DFT results

Calculations on Ag2BeSnTe4 in No. 82 with HSEsol yield a ΔE_f of -0.3 eV per atom.

Calculations on ZnNi2O3(O2) in No. 12 with r2SCAN yield a ΔE_f of -1.0 eV per atom.

With r2SCAN, we obtain for PdPt2Zn8 in No. 71 a ΔE_f of -0.4 eV per atom.

With r2SCAN, we obtain for Hf6CoGa2 in P-62m a ΔE_f of -0.4 eV per atom.

Calculations on Tm2In3 in No. 43 with r2SCAN yield a ΔE_f of -0.5 eV per atom.

Calculations on Na4Li5(BO3)3 in C2/c with r2SCAN yield a ΔE_f of -2.3 eV per atom.

Calculations on RbNaZn3O4 in No. 8 with r2SCAN yield a ΔE_f of -1.6 eV per atom.

Calculations on Ca3CoRhO6 in No. 167 with HSE06 yield a ΔE_f of -2.2 eV per atom.

With r2SCAN+rVV10, we obtain for Sr4BiAsO in No. 107 a ΔE_f of -1.8 eV per atom.

Calculations on CsSi2O4(OH) in No. 12 with r2SCAN yield a ΔE_f of -2.6 eV per atom.

Calculations on Li3Sc5S8 in R-3m with r2SCAN yield a ΔE_f of -2.1 eV per atom.

Measurements on MgCr2O4 (Fd-3m) find a formation enthalpy of -1784 kJ/mol (298.15 K, assessed experimental thermochemistry). Calculations on magnesiochromite (magnesium chromite) with r2SCAN yield a ΔE_f of -2.6 eV per atom.

Calculations on Gd3AlO6 in No. 36 with r2SCAN yield a ΔE_f of -3.6 eV per atom.

With r2SCAN+rVV10, we obtain for NaAu4F5 in No. 87 a ΔE_f of -1.0 eV per atom.

With r2SCAN+U, we obtain for CsCuO2 in No. 63 a ΔE_f of -1.1 eV per atom.

With r2SCAN, we obtain for TaCo2Al5 in No. 139 a ΔE_f of -0.4 eV per atom.

With r2SCAN, we obtain for BaSi6ON8 in Imm2 a ΔE_f of -1.5 eV per atom.

Calculations on Pt6Si5 in P21/m with r2SCAN yield a ΔE_f of -0.7 eV per atom.

With r2SCAN+U, we obtain for MgFe2O(PO4)2 in No. 62 a ΔE_f of -2.3 eV per atom.

Calculations on Sc7Tl3 in No. 65 with r2SCAN yield a ΔE_f of -0.3 eV per atom.

With HSE06, we obtain for pyrochlore-type scandium pyrosilicate a ΔE_f of -3.2 eV per atom.

With r2SCAN, we obtain for Ga2Hf5N3 in No. 166 a ΔE_f of -1.3 eV per atom.

Calculations on barium ferrite (BaFe12O19) in No. 194 with r2SCAN+U yield a ΔE_f of -1.8 eV per atom.

Calculations on CaPbTi2O6 in No. 146 with r2SCAN yield a ΔE_f of -3.0 eV per atom.

Calculations on K4CdAs2 in No. 166 with r2SCAN+rVV10 yield a ΔE_f of -0.5 eV per atom.

With r2SCAN+rVV10, we obtain for InGaAlSb3 in No. 44 a ΔE_f of -0.2 eV per atom.

With r2SCAN, we obtain for BaZn2O3 in No. 71 a ΔE_f of -2.0 eV per atom.

Calculations on Mg3Rh5B2 in No. 127 with r2SCAN yield a ΔE_f of -0.6 eV per atom.

Calculations on LaCd3(CN2)2F5 in No. 8 with HSE06 yield a ΔE_f of -1.5 eV per atom.

In the lab, IrO2 (P42/mnm) shows a formation enthalpy of -58 kcal/mol, or -0.838 eV/atom (298 K). Calculations on IrO2 in P42/mnm with r2SCAN yield a ΔE_f of -0.9 eV per atom.

With r2SCAN, we obtain for ordered Hf1.5Zr0.5C in No. 166 a ΔE_f of -0.7 eV per atom.

Calculations on ZrZnGa2 in No. 123 with r2SCAN yield a ΔE_f of -0.5 eV per atom.